{"compound": "intermetallic CoNiAl₂", "space_group": "#99", "method": "MACE-MPA-0 (machine-learned potential)", "volume [Å³/atom]": 12.4}
{"compound": "barium aluminum vanadium selenide Ba₂AlVSe₆", "space_group": "#123", "method": "PBE", "volume [Å³/atom]": 25.7}
{"compound": "Br2 Cl4 Cs2 Ge1 Sn1", "space_group": "#139", "method": "PET-MAD-S 1.6 (machine-learned potential)", "volume [Å³/atom]": 33.5}
{"compound": "Co1 Cu4 Ir1 Mo1 W1", "space_group": "#38", "system": "(001) in-plane biaxial strain of -1%", "method": "PBEsol", "volume [Å³/atom]": 12.6}
{"compound": "wurtzite LiCl", "system": "at a pressure of 4 GPa", "method": "PET-MAD-S 1.6 (machine-learned potential)", "volume [Å³/atom]": 18.1, "lab value": "LiCl (Fm-3m) at ambient pressure: volume 17.00 Å³/atom (diffraction)"}
{"compound": "lithium calcium gallium phosphide LiCaGaP₂", "space_group": "#119", "method": "PBEsol", "volume [Å³/atom]": 18.0}
{"compound": "C1 Nb3 P2", "space_group": "#164", "method": "MACE-MPA-0 (machine-learned potential)", "volume [Å³/atom]": 14.5}
{"compound": "Ba1 Hf1 O6 Sn1 Sr1", "space_group": "#131", "method": "MACE-MPA-0 (machine-learned potential)", "volume [Å³/atom]": 14.4}
{"compound": "As2 In5 Sb3", "space_group": "#119", "method": "PET-OMat-S (machine-learned potential)", "volume [Å³/atom]": 33.7}
{"compound": "Ga2 N1 P1", "space_group": "#156", "method": "PBEsol", "volume [Å³/atom]": 15.5}
{"compound": "MnFe2Ni2", "space_group": "P4/mmm", "method": "MEAM (force field)", "volume [Å³/atom]": 11.7}
{"compound": "titanium phosphide Ti₂P", "space_group": "#189", "method": "SevenNet-0 (machine-learned potential)", "volume [Å³/atom]": 14.8}
{"compound": "intermetallic NaGdGa₆", "space_group": "#123", "system": "(110) in-plane biaxial strain of -1.5%", "method": "CHGNet 0.3.0 (machine-learned potential)", "volume [Å³/atom]": 19.5}
{"compound": "wurtzite MgTe", "system": "(112̄0) in-plane biaxial strain of +2%", "method": "PBE", "volume [Å³/atom]": 35.2, "lab value": "unstrained MgTe (P63mc): volume 32.42 Å³/atom (diffraction)"}
{"compound": "intermetallic Mo₂Pt₂Cu", "space_group": "#107", "method": "PBE", "volume [Å³/atom]": 14.8}
{"compound": "lead tin zinc sulfide Pb₂SnZn₂S₅", "space_group": "#160", "method": "PBEsol", "volume [Å³/atom]": 21.2}
{"compound": "CaCo2SnO6", "space_group": "R32", "system": "at 6 GPa", "method": "PET-OMat-S (machine-learned potential)", "volume [Å³/atom]": 9.9}
{"compound": "Hg8 S3 Se2 Te3", "space_group": "#99", "method": "SevenNet-0 (machine-learned potential)", "volume [Å³/atom]": 35.2}
{"compound": "intermetallic ZnAl", "space_group": "#166", "method": "LDA", "volume [Å³/atom]": 14.7}
{"compound": "Co4Pd", "space_group": "Immm", "method": "EAM (force field)", "volume [Å³/atom]": 12.0}
{"compound": "strontium silver copper oxide Sr₄AgCuO₈", "space_group": "#12", "method": "PBE", "volume [Å³/atom]": 14.3}
{"compound": "Ag1 Bi1 Se1 Te1", "space_group": "#160", "system": "(112̄0) in-plane biaxial strain of +1.2%", "method": "PBEsol", "volume [Å³/atom]": 32.1}
{"compound": "Al1 B2 N3", "space_group": "#36", "system": "(010) in-plane biaxial strain of +0.8%", "method": "r2SCAN", "volume [Å³/atom]": 7.3}
{"compound": "CaScGa8", "space_group": "C2/m", "method": "PET-OMat-S (machine-learned potential)", "volume [Å³/atom]": 19.9}